DFT results

| crystal | symmetry | system | functional | remark | magnetic moment per atom [μB per atom] | measured |
|---|---|---|---|---|---|---|
| cobalt bromide (CoBr2) | - | sheet | DFT (LDA) | - | 0.97 | - |
| Fe-Co-Pd-Ni compound FeCoPdNi | Pmmm | under biaxial strain of -3% in the (100) plane | DFT-PBE | - | 1.38 | unstrained Fe0.25Co0.25Ni0.25Pd0.25 (alloy, Fm-3m): saturation moment per atom 1.458 μB (50 K, isothermal magnetization curve) |
| W2TiReS8 | P3m1 | +2% uniaxial strain along [11-20], other dimensions held | PBE+D3(BJ) | - | 0.03 | - |
| Ir-Co compound IrCo3 | P-6m2 | - | WC | - | 1.33 | - |
| silver chromium sulfide (AgCrS2) | R3m | AFM, alternating (10-11) planes | HSEsol | - | 0.00 | - |
| SbFeO3 | R3c | AFM, alternating (0001) planes | PBE+U | - | 0.00 | - |
| Ni4Fe2GeSi | P4/mmm | - | DFT-r2SCAN | - | 0.90 | - |
| yttrium scandium titanium oxide (YScTi2O6) | P21/c | - | DFT-PBE | - | 0.20 | - |
| B2 CoFe | Pm-3m | - | AM05 | - | 2.23 | saturation moment per atom 2.5 μB (0 K) |
| Mn-Fe-Co-Pd compound MnFeCo3Pd3 | P4mm | in the unit cell of MnFeCo3Ni3 | DFT-PBEsol | - | 1.02 | - |
| yttrium molybdenum selenide (YMoSe3) | P3m1 | +1.5% axial strain along [11-20] at fixed cross-section | DFT (LDA) | - | 0.00 | - |
| Fe-Co-Mn-Ni compound Fe2Co3MnNi2 | Pmmm | - | DFT-PBEsol | - | 1.77 | - |
| SrCaRuO4 | I4mm | - | RPBE | doubtful | 0.03 | - |
| ZrVN2 | Imm2 | - | revPBE | - | 0.21 | - |
| molybdenum rhenium telluride (MoReTe4) | P-6m2 | - | DFT-r2SCAN | - | 0.17 | - |
| Zr-Mn-Ga-Sn compound Zr6Mn7Ga8Sn8 | I4/mmm | - | DFT-PBE | - | 0.10 | - |
| Ni3Au5 | P4mm | - | DFT-PBEsol | - | 0.12 | - |
| ReMn9Ru3B | P63/mmc | - | DFT-PBE | - | 1.94 | - |
| Ru-Co compound Ru3Co5 | Pmm2 | - | revTPSS | - | 0.86 | - |
| VMnNiSi | F-43m | at 16 GPa | DFT-PBE | - | 0.38 | - |
| Co-In-Cu compound Co2InCu | Cm | in the unit cell of Co2AgCu | DFT-PBEsol | - | 0.61 | - |
| Co-Pt-Ni compound CoPt2Ni | Cm | - | DFT-r2SCAN | - | 0.88 | - |
| gadolinium cobalt boride (GdCo3B2) | P6/mmm | -1.5% [0001] uniaxial strain | DFT-PBEsol | - | 1.16 | GdCo3B2 (P6/mmm): net moment 1.09 μB/atom (extrapolated to 0 K and infinite field, at 4.2 K, by magnetometry, on a polycrystal) |
| chromium chloride (CrCl3) | - | sheet, -1.5% equibiaxial in-plane strain | MS2 | - | 0.75 | - |